DFT results

PBE gives HfZrSi2O8 (I-4m2) a ΔH<sub>f</sub> of -3.13 eV/atom.
SevenNet-0 (machine-learned potential) predicts that ordered In<sub>0.5</sub>Al<sub>0.5</sub>Hf<sub>0.5</sub>Zr<sub>1.5</sub>N (P3m1, no. 156) has a ΔH<sub>f</sub> of -1.10 eV/atom.
PET-OMat-S (machine-learned potential) predicts that AgCuCl<sub>2</sub> (silver copper chloride) (P4/mmm, no. 123) has a ΔH<sub>f</sub> of -0.41 eV/atom.
r2SCAN+rVV10 predicts that the Sc-Pd-Sn compound ScPdSn (F-43m, no. 216) has a ΔH<sub>f</sub> of -0.89 eV/atom.
LDA predicts that AlB<sub>2</sub>N<sub>2</sub>P (Cm, no. 8) has a ΔH<sub>f</sub> of -0.76 eV/atom.
PBE gives Nb2RhGa (Pmmm) (remark: doubtful: it includes the strain energy of another functional's geometry) a ΔH<sub>f</sub> of -0.36 eV/atom.
PBEsol gives KCo2Mg9 (P6/mmm) a ΔH<sub>f</sub> of 0.14 eV/atom.
In experiments on K2TiCl6 (Fm-3m), the formation enthalpy is -1761 kJ/mol (powder, 298.15 K, National Bureau of Standards evaluation of thermochemical measurements). PBE predicts that vacancy-ordered double perovskite potassium hexachlorotitanate(IV) (Fm-3m, no. 225) has a ΔH<sub>f</sub> of -1.82 eV/atom.
PBE gives ordered Sn<sub>0.25</sub>Si<sub>0.25</sub>Ge<sub>0.5</sub> (P3m1, no. 156) a ΔH<sub>f</sub> of 0.10 eV/atom.
r2SCAN gives ordered Ta<sub>0.5</sub>Nb<sub>0.5</sub>N (Cm, no. 8) a ΔH<sub>f</sub> of -0.90 eV/atom.
PBEsol gives Zr<sub>4</sub>GeAs<sub>7</sub> (Pm, no. 6) a ΔH<sub>f</sub> of -0.90 eV/atom.
vdW-DF2 gives HfTaWC (hafnium tantalum tungsten carbide) (P-6m2, no. 187) (remark: doubtful: it includes the strain energy of another functional's geometry) a ΔH<sub>f</sub> of -0.13 eV/atom.